[PBE] GaFeO3 [R32, rhombohedral], under biaxial strain of -2.4% in the (11-20) plane (remark: not the ground state): largest atomic spin magnetic moment = 4.016 Bohr magnetons, elastic strain energy = 12.01 meV per atom, mean in-plane stress σ∥ (positive = tensile) = -7.657 GPa [lab value: unstrained GaFeO3 (Pna21): ordered moment 3.9 μB (for Fe, Fe1 site)]
[r2SCAN+rVV10] Zr2BiAs3S12 [Pm]: calculated band gap = 0.90 eV